DFT results

When PdCoSi (P-62m, No. 189) (spins ferromagnetic) is calculated with r²SCAN, the net spin moment is 0.38 μB/atom.
We ran GGA-PBEsol on a two-dimensional structure of CoBr2 (cobalt bromide) and found that its length of lattice vector a is 3.622 Å, its mean nearest-neighbour distance is 2.533 Å, its distance between the outermost atomic planes is 2.858 Å, its minimum first-shell coordination distance d_min of Co is 2.533 Å and its longest Co–neighbour distance in the first coordination sphere is 2.533 Å.
When NiPtGeSi (Pmn2_1, No. 31) (+3% uniaxial strain along [010]) is calculated with LAK, the calculated bandgap is 0.00 eV.
Measurements on MnF2 (P42/mnm) find a highest zone-centre phonon of 476 cm⁻¹ (polarized Raman scattering at room temperature). When rutile manganese(II) fluoride (P4_2/mnm, No. 136) is calculated with LDA+U (remark: not the ground state; without LO-TO splitting), the top zone-centre optical mode is 498 cm^-1.